Calculated properties

* SnBiS [C2/m]: hybrid DFT (HSE06) (remark: doubtful: it includes the strain energy of another functional's geometry) E_f -0.13 eV/atom
* HfTiZr₂O₂ [P1]: DFT-PBEsol E_f -1.81 eV/atom
* V₆WCr [P4/mmm]: SevenNet-l3i5 (machine-learned potential) E_f -0.05 eV/atom
* Ti₂Ir₂Co₂ZnAl [P-4m2]: DFT (r2SCAN) E_f -0.73 eV/atom
* ZnSnCl₆ [P3]: DFT-PBEsol E_f -0.96 eV/atom
* Co2Ti3Al3 [P4/mmm]: hybrid DFT (HSE06) E_f -0.35 eV/atom
* InGaP₂ [R3m], R3m-type order, 12% pairs of dissimilar atoms: PET-MAD-S 1.6+D3(BJ) (machine-learned potential) E_f -0.40 eV/atom
* Pb₂HgZn₂Te₅ [R3m]: DFT-PBEsol E_f -0.20 eV/atom
* Ca₃MgZn₃ [Imm2]: DFT (r2SCAN) E_f -0.18 eV/atom
* fluorite-type PtAl₂: DFT-PBEsol E_f -0.87 eV/atom; vs measured: formation enthalpy -252 kJ/mol, or -0.8706 eV/atom (quoted from the de Boer and Pretorius compilations)
* MgSnSe2 [P-6m2]: PET-MAD-S 1.6 (machine-learned potential) E_f -0.74 eV/atom
* B₇N₅P₂ [I-4m2]: DFT (r2SCAN) E_f -0.67 eV/atom
* Ta3Co7NiAl [P3m1]: DFT-PBEsol E_f -0.27 eV/atom
* FeAl₄ [I4/m]: PET-OMat-S (machine-learned potential) E_f -0.13 eV/atom
* FeCo₄Sn [C2/m]: DFT (r2SCAN) (remark: doubtful: it includes the strain energy of another functional's geometry) E_f 0.13 eV/atom
* Hf5MoRu4 [P4/mmm]: MS0 E_f -0.71 eV/atom